DFT results

We ran TASK on hexagonal iron tungsten phosphide (FeWP2) [P6_3/mmc] and found that its theoretical band gap is 0.00 eV.
We ran WC on cubic Ti2FeRh intermetallic [Fm-3m] and found that its theoretical band gap is 0.00 eV.
When tetragonal Cr2Mn3Al intermetallic [P4/mmm] is calculated with optB86b-vdW, the theoretical band gap is 0.00 eV.
We ran LDA on CuAgSc2S4 [I-4] (1 + 1 superlattice) and found that its theoretical band gap is 1.37 eV.
When ScN [P42/mnm] is calculated with B1WC, the theoretical band gap is 3.16 eV. Measurements on ScN (Fm-3m) find a band gap of 0.9 eV.
When wurtzite MgS is calculated with HISS, the theoretical band gap is 5.13 eV.
When rhombohedral Ta3W3Au2 intermetallic [R-3] ((2+2) SL) is calculated with HISS, the theoretical band gap is 0.00 eV.
When fluorite-type PtAl2 is calculated with WC, the theoretical band gap is 0.00 eV. In experiments on it, the band gap is 0 eV (a metal, no gap).
We ran LAK on cubic CeO2 and found that its theoretical band gap is 2.14 eV. Experiment gives it a band gap of 3.25 eV (fluorite, powder, diffuse reflectance).
When MoWO6 [P3] (2 + 2 superlattice) is calculated with PBEsol, the theoretical band gap is 2.07 eV.
We ran PBEsol on tetragonal Al3SbTe2 [I4/mmm] and found that its theoretical band gap is 0.00 eV.
When tetragonal SrAgIn2Sn intermetallic [I4mm] is calculated with WC, the theoretical band gap is 0.00 eV.
We ran HSE06 on MgSnPAs [Cc] and found that its theoretical band gap is 1.68 eV.
When rhombohedral cesium potassium gold arsenide (CsK2Au3As2) [R-3m] is calculated with HSE06, the theoretical band gap is 1.72 eV.
We ran TASK on hexagonal cesium silver copper telluride (Cs2AgCuTe2) [P-6m2] and found that its theoretical band gap is 1.38 eV.
When orthorhombic ytterbium platinum arsenide (YbPt2As2) [Fmmm] is calculated with HSE06, the theoretical band gap is 0.00 eV.
When a two-dimensional crystal of MgSnSi2O6 (parallel bilayer, Sn-on-Mg stacking) is calculated with rev-vdW-DF2 (remark: doubtful: two programs disagree under rev-vdW-DF2), the theoretical band gap is 1.63 eV.
We ran PBEsol+D3(BJ) on tetragonal calcium magnesium indium oxide (CaMg2InO) [P4/mmm] and found that its theoretical band gap is 0.00 eV.
When LaCuO3 [R-3c] is calculated with r2SCAN, the theoretical band gap is 0.00 eV.
When orthorhombic nickel platinum germanide (NiPtGe4) [P2_12_12] ((2+2) SL) is calculated with r2SCAN+rVV10, the theoretical band gap is 0.00 eV.
We ran PBEsol on trigonal silver gallium sulfide (AgGaS2) [P3m1] and found that its theoretical band gap is 0.71 eV. As measured, AgGaS2 (I-42d) has a band gap of 2.73 eV (direct).
When Ti4MnCr [Cmmm] (1 + 1 superlattice) is calculated with TPSS, the theoretical band gap is 0.00 eV.
When tetragonal cesium platinum hydride (Cs2PtH2) [I4/mmm] is calculated with HSE06, the theoretical band gap is 2.29 eV.
We ran PBEsol on Hf3Ti3Te4Se2 [R32] (1 + 1 superlattice) and found that its theoretical band gap is 0.00 eV.
We ran B3LYP on HgZnS2 [Cm] and found that its theoretical band gap is 1.79 eV.
We ran MS2 on Zr2CuAs2 [P63/mmc] and found that its theoretical band gap is 0.00 eV.
We ran LDA on rhombohedral PtAuAg2 intermetallic [R3m] and found that its theoretical band gap is 0.00 eV.
We ran mTASK on trigonal ordered Mg0.5Zn0.5S [P3m1] ((2+2) SL) and found that its theoretical band gap is 4.58 eV.
When a two-dimensional crystal of magnesium gallium sulfide (Mg2Ga2S5) (parallel-stacked bilayer with S directly above non-interfacial S) is calculated with r2SCAN+D4, the theoretical band gap is 1.86 eV.
We ran LDA on Hg2CuTi-type Mn2CoGe (remark: doubtful) and found that its theoretical band gap is 0.00 eV.
When rhombohedral ordered Zn0.5Cd0.5Se0.25Te0.75 [R3m] ((2+2) SL) is calculated with PBEsol, the theoretical band gap is 0.51 eV.
We ran HSE06 on orthorhombic Au8CuAgIn2 intermetallic [Pmmm] ((1+1) SL) and found that its theoretical band gap is 0.00 eV.